tetragonal Al2CuV (space group No. 123)
functional: HSE06 hybrid DFT
cell volume per atom: 13 A^3/atom

orthorhombic MoNbTa2P4 (space group No. 25)
functional: WC
remark: doubtful: it includes the strain energy of another functional's geometry
formation energy: -1.0 eV/atom

trigonal Nb2YK2CsO8 (space group No. 164)
functional: r2SCAN meta-GGA
average electron effective mass: 1.02 m_0

Sc2S3 (space group P-3m1)
functional: HSE06+D3(BJ)
calculated VBM–CBM gap: 2.3 eV
measured: Sc2S3 (Fddd): band gap = 2.53 eV (powder, diffuse reflection spectroscopy)

BaSr2Hf3O9 (space group P4/mmm)
functional: mBEEF
average electron effective mass: 0.51 m_0

orthorhombic ordered Cd0.2Hg0.8Se0.6Te0.4 (space group No. 44), (001) biaxial strain, ε_∥ = +1.6%, ε_⊥ = 0
functional: SOGGA
lowest Γ-point phonon frequency excluding acoustic modes (imaginary reported as negative): 20.15 1/cm

orthorhombic ordered WIn0.5Ga0.5O4 (space group No. 44), under an applied pressure of 6 GPa
functional: r2SCAN meta-GGA
remark: without LO-TO splitting
maximum zone-center phonon frequency (no LO-TO splitting): 801 1/cm

rhombohedral PbRb4P2 (space group No. 166)
functional: r2SCAN meta-GGA
cell volume per atom: 43 A^3/atom

rhombohedral potassium metaniobate (space group No. 160), uniaxial [1-100] strain of +1.5%
functional: SCAN
calculated VBM–CBM gap: 2.4 eV

trigonal OsV2 (space group No. 164)
functional: SevenNet-l3i5 (machine-learned potential)
single-crystal elastic constant C44: 62.90 GPa
Voigt-Reuss-Hill Poisson ratio ν_VRH: 0.381
aggregate compressional wave velocity V_P: 5.552 km/s
transverse acoustic velocity v_T in polycrystalline form: 2.438 km/s
θ_D^el: 341.8 K

CuAl2-type CuIn2 (space group No. 140), +3% [001]/[100] shear strain
functional: MACE-MPA-0 (machine-learned potential)
remark: without LO-TO splitting
maximum zone-center phonon frequency (no LO-TO splitting): 153 1/cm

rhombohedral CBiO3 (space group No. 166)
functional: r²SCAN+D3(BJ)
calculated VBM–CBM gap: 2.1 eV